Within HSE06 hybrid DFT, CaSnP2 [I-42d] is found to have a theoretical band gap of 2.05 eV. Within r2SCAN meta-GGA, U3O6F [Immm, orthorhombic] is found to have a theoretical band gap of 0.00 eV. Within an optimally tuned hybrid, Ca2Al2(B2O5)(BO3)2 [P-1] is found to have a theoretical band gap of 9.07 eV. tetragonal LiInO2 was studied in HSE06 hybrid DFT, where its theoretical band gap equals 3.45 eV. In the lab, it shows an optical gap of 4.0 eV (from a Tauc plot, at an unstated temperature, by diffuse reflectance, on a powder). Within r2SCAN+U, FeAsO4 [P2_1/c, monoclinic] is found to have a theoretical band gap of 2.21 eV. Sc3PS3 [Pm-3m, cubic] was studied in HSE06 hybrid DFT, where its theoretical band gap equals 0.48 eV. Within HSEsol, K2CaMgP2 [Ibam] is found to have a theoretical band gap of 2.26 eV. Within r2SCAN+U, BaFe2O4 [C2, monoclinic] is found to have a theoretical band gap of 3.53 eV.